Simulation summary

rev-vdW-DF2 run on PdTe₂(101̄0) surface (P3̄m1), 14.2 Å film finished: vacuum work function = 5.00 eV
GGA-PBE run on HfCoSi, (110)-cut slab, about 8 Å thick (on the ordered crystal's own axes), with Pt for the outermost Co finished: vacuum work function = 4.26 eV
GGA-PBEsol run on D022 VAl3 (I4/mmm), (100) surface, 9.4 Å film finished: vacuum work function = 4.47 eV
GGA-PBE run on FeCoNi(001) surface (P2/m), 6.1 Å film finished: vacuum work function = 4.92 eV
LDA run on cubic YSn₃(111) surface, 13.4 Å film finished: vacuum work function = 4.29 eV
GGA-PBEsol run on MoGaAs(100) surface (I4mm), 8.2 Å film finished: vacuum work function = 4.52 eV
RPBE run on W₂MoSiGe₅(001) surface (C2), 13.5 Å film finished: vacuum work function = 4.20 eV
WC run on NbWS4, sheet finished: vacuum work function = 5.93 eV
GGA-PBEsol run on 1T-CrTe₂ (P3̄m1), nanosheet, 2 layers finished: vacuum work function = 5.18 eV
GGA-PBE run on BiSc₃Se₂Te₃S, neutral vacant Sc site (next to 3 Se and 3 Te) in a sheet, 20-atom cell (remark: doubtful) finished: vacuum work function = 6.13 eV
r2SCAN+D3(BJ) run on Au(111) surface (Fm3̄m), 14.2 Å film (remark: doubtful) finished: vacuum work function = 5.13 eV; vs expt.: work function 5.31 eV ((111) face)
LDA run on NiSi, (001)-cut slab, about 11 Å thick, with Co for the outermost Ni finished: vacuum work function = 4.74 eV
GGA-PBEsol run on WRuN(100) surface (P4/nmm), 5.6 Å film finished: vacuum work function = 5.03 eV
GGA-PBEsol run on Mn2Co (Fmmm), (001) surface, 18.0 Å film finished: vacuum work function = 5.00 eV
GGA-PBEsol run on Ni2GeSi (Pmm2), (110) surface, 4.5 Å film finished: vacuum work function = 4.86 eV
GGA-PBEsol run on KTiS₂(112̄0) surface (R3̄m), 5.5 Å film finished: vacuum work function = 3.15 eV
GGA-PBE run on RhPtAl₂(110) surface (P4/mmm), 8.8 Å film finished: vacuum work function = 4.75 eV
PBE+D3(BJ) run on 1T-TiSe₂, nanosheet, 3 layers finished: vacuum work function = 5.36 eV
GGA-PBE run on fluorite-type CoSi₂(111) surface (Fm3̄m), 9.3 Å film finished: vacuum work function = 5.18 eV; vs expt.: CoSi2 (Fm-3m): work function 4.4 eV (approximate mid-value of reported values)
WC run on rock-salt ScN (Fm-3m), (001) surface, 11.3 Å film finished: vacuum work function = 3.55 eV
GGA-PBE run on Zr2Al (I4/mcm), (101) surface, 12.7 Å film finished: vacuum work function = 3.64 eV
LDA run on Ta₂NbSi₆(001) surface (C222), 19.7 Å film finished: vacuum work function = 4.42 eV
GGA-PBE run on WC-type VN(112̄0) surface, 8.2 Å film finished: vacuum work function = 4.09 eV; vs expt.: VN (Fm-3m): work function 2.75 eV (thermionic emission)
vdW-DF2 run on V₂N(110) surface (I4₁/amd), 5.6 Å film finished: vacuum work function = 3.46 eV
GGA-PBEsol run on beta-brass (CuZn) (Pm3̄m), (110) surface, 10.3 Å film finished: vacuum work function = 4.79 eV
PBE+D3(BJ) run on ZrTe₂ (P3̄m1), nanosheet, 3 layers finished: vacuum work function = 4.90 eV
GGA-PBEsol run on Ni₂CuSn(100) surface (Ama2), 8.5 Å film finished: vacuum work function = 4.78 eV
GGA-PBE run on Na₂MgPb(101̄0) surface (P6₃/mmc), 13.4 Å film finished: vacuum work function = 3.19 eV
r²SCAN run on ZrPtP₂F₂ (Pm), nanosheet, 2 layers (remark: doubtful) finished: vacuum work function = 4.82 eV
GGA-PBE run on SnBiSbTe₄, Sn-site In in a sheet, 1 in 4 finished: vacuum work function = 4.74 eV
optB88-vdW run on WTe₂ (Pmn2₁), nanosheet, 1 layer finished: vacuum work function = 4.45 eV; vs expt.: WTe2 (Pmn21): work function 4.9 eV ((001) face, laser ARPES)
GGA-PBEsol run on L10 CoPt (P4/mmm), (110) surface, 5.6 Å film finished: vacuum work function = 5.28 eV